PBEsol+DMFT predicts that the Mn-Fe-Al compound MnFe6Al5 (Cmmm, no. 65) has a calculated band gap of 0.00 eV.

HSE06 gives a thin (001)-oriented layer of Ni8Ga2Sb (nickel gallium antimonide) (about 11 Å thick (on the ordered crystal's own axes), with Pt for the outermost Ni) a calculated band gap of 0.00 eV.

HISS gives a (001) slab of dimagnesium silicate (Fddd, no. 70) (8.1 Å film) a calculated band gap of 5.85 eV. As measured, bulk Mg2SiO4 (forsterite, Pnma) has a band gap of 8.4 eV (single crystal).

HSE06 gives a thin (001)-oriented layer of HfGe (hafnium germanide) (about 10 Å thick, with Ni for the outermost Ge) a calculated band gap of 0.00 eV.

evGW0@PBEsol gives Sc3InCr2O12 (scandium indium chromium oxide) (Amm2, no. 38) a calculated band gap of 4.36 eV.

rev-vdW-DF2 predicts that the (100) surface of SrPtGa3 (Cmcm) (6.3 Å film) has a calculated band gap of 0.00 eV.

r2SCAN predicts that a (001) slab of V-Mo compound VMo (Fd-3m, no. 227) (10.6 Å film) has a calculated band gap of 0.00 eV.

HSE12s predicts that the Cu-Ni compound Cu4Ni (I4/m, no. 87) has a calculated band gap of 0.00 eV. When Cu0.8Ni0.2 (alloy) is measured, the band gap is 0 eV (metallic, no gap).

HSE06 predicts that a (100) slab of Rb2PtAs2 (rubidium platinum arsenide) (Cmcm, no. 63) (6.6 Å film) has a calculated band gap of 1.06 eV.

HISS gives a (100) slab of Sr-Ni compound Sr2Ni3 (Immm, no. 71) (4.2 Å film) a calculated band gap of 0.00 eV.

optB88-vdW predicts that a (010) slab of alpha-dirubidium telluride (5.5 Å film) has a calculated band gap of 1.24 eV. In the lab, bulk Rb2Te (phase not stated) shows a band gap of 3.3 eV.

HSE06 gives CoPtNi3 (I4mm) a calculated band gap of 0.00 eV.

HISS predicts that a (010) slab of aluminium antimonide (Cm, no. 8) (6.4 Å film) has a calculated band gap of 0.00 eV. In experiments on bulk AlSb (F-43m), the band gap is 1.6 eV.

HSE06 predicts that a thin (11-20)-oriented layer of TiMoC (titanium molybdenum carbide) (about 8 Å thick, with Hf for the outermost Ti) has a calculated band gap of 0.00 eV.

optB88-vdW gives a (100) slab of WSi2C3 (Imm2, no. 44) (6.1 Å film) a calculated band gap of 0.00 eV.

PBEsol predicts that a (010) slab of RaS2 (radium sulfide) (C2/c, no. 15) (9.6 Å film) has a calculated band gap of 1.67 eV.

HSE06 predicts that barium titanium oxide (C2/c, no. 15) has a calculated band gap of 5.90 eV. In experiments on BaTiO3 (perovskite, P4mm), the band gap is 3.3 eV (approximate).

r2SCAN predicts that Nb3WMo2 (Cm) has a calculated band gap of 0.00 eV.

HSE06 predicts that a (001) slab of Mo4AlS8 (molybdenum aluminum sulfide) (I-4m2, no. 119) (4.8 Å film) has a calculated band gap of 0.89 eV.

HSE06 gives a thin (100)-oriented layer of Sc-Rh-Pt-In compound ScRhPtIn (about 11 Å thick, with Ga for the outermost In) a calculated band gap of 0.00 eV.

MS-B86bl predicts that Pd2ZrSi2 (palladium zirconium silicide) (I4/mmm, no. 139) has a calculated band gap of 0.00 eV.

r²SCAN+SOC gives a (001) slab of CaPtGe (calcium platinum germanide) (P2_1/c, no. 14) (3.5 Å film) a calculated band gap of 0.00 eV.

HSE06+D3 gives TaOI2 (C2/m) a calculated band gap of 1.72 eV.

HSE06 gives ordered Cd0.5Hg0.5Se0.5Te0.5 (Pmc2_1, no. 26) a calculated band gap of 0.66 eV.

PBEsol predicts that a (010) slab of titanium orthosilicate (Cmmm, no. 65) (9.4 Å film) has a calculated band gap of 0.55 eV.

HSE12s gives a (110) film of VWFe2 (about 8 Å thick, with Ni for the outermost Fe) a calculated band gap of 0.00 eV.

HSE06+D3 gives NbSe2H (R3m, no. 160) a calculated band gap of 2.02 eV.

HSE06 gives LaNi2SnP (lanthanum nickel tin phosphide) (P4/nmm, no. 129) a calculated band gap of 0.00 eV.

HSE06 gives a (110) slab of Ti-Ta compound Ti8Ta (I4/mmm, no. 139) (18.4 Å film) a calculated band gap of 0.00 eV.

rev-vdW-DF2 gives MnPdPtO6 (manganese palladium platinum oxide) (P312, no. 149) a calculated band gap of 0.78 eV.

HSE06 gives a (0001) slab of Ca-Mg compound Ca3Mg4 (P6_3/m, no. 176) (13.6 Å film) a calculated band gap of 0.00 eV.

vdW-DF2 predicts that ZrNiBi (Pmma) has a calculated band gap of 0.00 eV.